AuCu3-type TmTl3: calculated and measured properties

Volume: calculated: DFT-PBE 26.93 Å³/atom; DFT (r2SCAN) 25.89 Å³/atom | lab: 25.22 Å³/atom (diffraction)